Simulation summary

compound  symmetry  system  experimental value  method  remark  result
Cu₂UP₂O₁₀  C2/m  neutral P-on-Cu antisite, periodic cell with 30 atoms  -  HISS  doubtful  computed widest gap near the Fermi level 0.934 eV
chalcopyrite AlAgTe₂  -  Al-site W, on 1 of 8 sublattice sites  undoped AlAgTe2 (I-42d): band gap = 2.27 eV (300 K, room-temperature measurement quoted from Tell et al.)  DD-RSH-CAM  -  computed widest gap near the Fermi level 1.251 eV; computed gap between filled and empty levels 1.251 eV; net spin moment of the cell 1 μB; largest spin moment on one atom 0.790 μB
Cu₂Sr₅O₈  I4/mmm  neutral Cu interstitial, periodic cell with 45 atoms  -  hybrid DFT (HSE06)  -  computed widest gap near the Fermi level 1.337 eV; computed gap between filled and empty levels 1.337 eV; net spin moment of the cell 1 μB; largest spin moment on one atom 0.623 μB
ordered InTe₀.₂₅S₀.₇₅  Pm  -  -  hybrid DFT (HSE06)  doubtful: the k-points may have missed a band edge, or a crossing of bands  computed widest gap near the Fermi level 1.894 eV; computed gap between filled and empty levels 1.894 eV
CrRbS₂O₈  P3̄  -  -  DFT (r2SCAN)  -  computed widest gap near the Fermi level 3.121 eV; computed gap between filled and empty levels 3.121 eV
Cu₂SiSe₃  Cmc2₁  Si-site Bi, on 1 of 6 sublattice sites  -  hybrid DFT (HSE06)  -  computed widest gap near the Fermi level 1.444 eV; computed gap between filled and empty levels 0.000 eV
Ti₂NiO₅  Cmcm  O-site N (next to 1 Ni and 3 Ti), on 1 of 30 sublattice sites  -  hybrid DFT (HSE06)  doubtful  computed widest gap near the Fermi level 1.851 eV
delafossite CuScO₂  R3̄m  -  optical gap = 3.88 eV (3-layer polytype, powder, UV-vis absorption spectra)  hybrid DFT (HSE06)  -  computed widest gap near the Fermi level 3.631 eV; computed gap between filled and empty levels 3.631 eV
Zn₅CdS₂Se₄  P1  Zn-site Ag (site 5 of 5), on 1 of 10 sublattice sites  -  DFT-PBEsol  -  computed widest gap near the Fermi level 1.079 eV; computed gap between filled and empty levels 0.000 eV
ordered RbMg₀.₅Cd₀.₅F₃  P4/mmm  Cd-site Al, on 1 of 4 sublattice sites  -  hybrid DFT (HSE06)  -  computed widest gap near the Fermi level 6.384 eV; computed gap between filled and empty levels 0.000 eV
In₄TlI₅  R3̄m  neutral In-on-I antisite (site 1 of 3), periodic cell with 30 atoms  -  hybrid DFT (HSE06)  -  computed widest gap near the Fermi level 0.657 eV; computed gap between filled and empty levels 0.029 eV; net spin moment of the cell 2 μB; largest spin moment on one atom 0.262 μB
post-perovskite MgGeO₃  Cmcm  Mg-site Sn, on 1 of 6 sublattice sites  undoped MgGeO3 (Pbca): optical gap = 5.68 eV (polycrystal, 295 K, diffuse reflectance)  DSH  -  computed widest gap near the Fermi level 2.780 eV; computed gap between filled and empty levels 2.735 eV
β-Y₂Si₂O₇  -  Y-site Sc, 16.7% Sc-doped  -  hybrid DFT (HSE06)  -  computed widest gap near the Fermi level 6.668 eV; computed gap between filled and empty levels 6.668 eV
Bi4Ge3O12  I-43d  Si substituting for Bi, 1 in 8  undoped Bi4Ge3O12 (eulytite, I-43d): band gap = 4.1 eV (298 K, approximate)  hybrid DFT (HSE06)  -  computed widest gap near the Fermi level 2.903 eV; computed gap between filled and empty levels 2.903 eV; net spin moment of the cell 1 μB; largest spin moment on one atom 0.160 μB
Y₂C₃N₆  P1̄  -  -  DD-RSH-CAM  -  computed widest gap near the Fermi level 4.506 eV; computed gap between filled and empty levels 4.506 eV
rhombohedral BiFeO3  R3c  Li substituting for Fe, 1 in 8  -  hybrid DFT (HSE06)  -  computed widest gap near the Fermi level 1.908 eV; computed gap between filled and empty levels 0.000 eV; net spin moment of the cell 3 μB; largest spin moment on one atom 4.123 μB
SiC₂N₄  Pn3̄m  -  -  GW (G0W0 from r2SCAN)  doubtful: the step to a band edge, which was taken from another method's bands, may not hold here  computed widest gap near the Fermi level 6.152 eV; computed gap between filled and empty levels 6.152 eV
BaPbO3  Imma  -  -  B1WC  -  computed widest gap near the Fermi level 0.713 eV; computed gap between filled and empty levels 0.713 eV
wurtzite ZnTe  P6₃mc  -  ZnTe (P63mc): band gap = 2.3 eV (nanostructure, micro-photoluminescence of single nanowires at room temperature)  HISS  -  computed widest gap near the Fermi level 2.662 eV; computed gap between filled and empty levels 2.662 eV
HgK₂Cs₂Sb₂  R3̄m  Hg-site Ag, on 1 of 4 sublattice sites  -  r2SCAN+D3(BJ)  -  computed widest gap near the Fermi level 1.021 eV; computed gap between filled and empty levels 0.000 eV
epsilon-InSe  -  In-site Re (site 2 of 2), on 1 of 16 sublattice sites  undoped InSe (P-6m2): band gap = 1.31 eV (4 K, near-band-edge photoluminescence peak)  DFT (r2SCAN)  -  computed widest gap near the Fermi level 0.338 eV
MnCaBaTe₃  Cmcm  -  -  hybrid DFT (HSE06)  not the ground state  computed widest gap near the Fermi level 1.987 eV; computed gap between filled and empty levels 1.987 eV; largest spin moment on one atom 4.438 μB
Mg3Cd3S4Te2  Pm  neutral Mg vacancy (site 1 of 3), 24-atom cell  -  HISS  -  computed widest gap near the Fermi level 1.810 eV; computed gap between filled and empty levels 0.000 eV; net spin moment of the cell 2 μB; largest spin moment on one atom 0.459 μB
ordered Ba₀.₅Sr₀.₂₅Ca₀.₂₅Te  P2/m  Te-site As (next to 3 Ba, 2 Ca and 1 Sr), 4.17% As-doped  -  hybrid DFT (HSE06)  -  computed widest gap near the Fermi level 1.140 eV; computed gap between filled and empty levels 0.945 eV; net spin moment of the cell 1 μB; largest spin moment on one atom 0.615 μB
ordered Ga₀.₈Al₀.₂Sb  I4̄  neutral Al-on-Sb antisite (next to 4 Ga), periodic cell with 30 atoms  Ga0.8Al0.2Sb (alloy, F-43m): band gap = 0.94 eV (300 K, cast ingot, p-type 8.6e17 to 2.8e18 cm-3, optical)  hybrid DFT (HSE06)  -  computed widest gap near the Fermi level 0.892 eV; computed gap between filled and empty levels 0.000 eV
Zr3GeO8  Fmm2  -  -  hybrid DFT (HSE06)  -  computed widest gap near the Fermi level 5.767 eV; computed gap between filled and empty levels 5.767 eV
Al₃As₂Sb  Pm  neutral As vacancy defect (site 1 of 4), periodic cell with 48 atoms  -  r2SCAN+D3(BJ)-ATM  -  computed widest gap near the Fermi level 0.301 eV; computed gap between filled and empty levels 0.000 eV
MgTe2  Pnnm  -  -  ωB97X  -  computed widest gap near the Fermi level 5.859 eV; computed gap between filled and empty levels 5.859 eV
Ba2BiNbO6  I4/m  neutral Nb vacancy, 40-atom cell  Ba2BiNbO6 (double perovskite, R-3): band gap = 2.8 eV (film, 300 K, UV-vis-NIR absorption)  hybrid DFT (HSE06)  -  computed widest gap near the Fermi level 0.982 eV
Lu₂BaO₄  I4₁/amd  -  -  hybrid DFT (HSE06)  -  computed widest gap near the Fermi level 4.435 eV; computed gap between filled and empty levels 4.435 eV
Hg₂Cd₃MgTe₆  P3m1  -  -  hybrid DFT (HSE06)  -  computed widest gap near the Fermi level 0.847 eV; computed gap between filled and empty levels 0.847 eV
SrCaU2O8  P2/m  -  -  hybrid DFT (HSE06)  -  computed widest gap near the Fermi level 3.661 eV; computed gap between filled and empty levels 3.661 eV